Calculated properties

Mg3BiSb (R3m) was studied in HSE06+D3, where its calculated E_g^dir equals 0.99 eV, its calculated density equals 4.96 g cm⁻³ and its E_compound − E_competing phases equals 53 meV/atom.

arsenic triselenide (R-3m) was studied in HSE, where its calculated E_g^dir equals 0.86 eV. In experiments on As2Se3 (phase not stated), the smallest direct gap is 2.0 eV (single crystal, 300 K, optical absorption).

Within HSE, Ag5Mn4Ga5CrTe15 (Cm) is found to have a calculated E_g^dir of 0.91 eV and a calculated density of 5.41 g cm⁻³.

BeAl2Se4 (Pmn2_1) was studied in HSE, where its calculated E_g^dir equals 3.46 eV.

Within HSE, LaZnSbO (P4/nmm) is found to have a calculated E_g^dir of 0.61 eV, a calculated density of 6.61 g cm⁻³ and an E_compound − E_competing phases of -68 meV/atom.

ordered Ba0.5Sr0.5ZrS3 (Pmc2_1) was studied in r2SCANh, where its calculated E_g^dir equals 2.02 eV, its calculated band gap including spin-orbit coupling equals 1.97 eV, its calculated density equals 4.08 g cm⁻³ and its E_compound − E_competing phases equals 11 meV/atom.

Within HSE, NiGeS (P2_13) is found to have a calculated E_g^dir of 0.61 eV.

Hf3SnO8 (P2) was studied in HSE, where its calculated E_g^dir equals 5.63 eV and its calculated band gap including spin-orbit coupling equals 5.51 eV.

Within HSE, BiInS3 (P2_1/m) is found to have a calculated E_g^dir of 2.15 eV. Experimentally, BiInS3 (Pnma) has a band gap of 1.3 eV (film, 500 nm, optical absorption).

Within r2SCANh, Mg4CuAg3Sb4 (I-4m2) is found to have a calculated E_g^dir of 0.78 eV, a calculated density of 6.22 g cm⁻³ and an E_compound − E_competing phases of 26 meV/atom.

Within r²SCAN, Mg3BiN (P6_3/mmc) is found to have a calculated E_g^dir of 1.21 eV.

Within HSE, CaFe2O4-type strontium yttrium oxide is found to have a calculated E_g^dir of 5.30 eV. In experiments on SrY2O4 (Pnma), the band gap is 6.1 eV (vacuum-ultraviolet reflectance).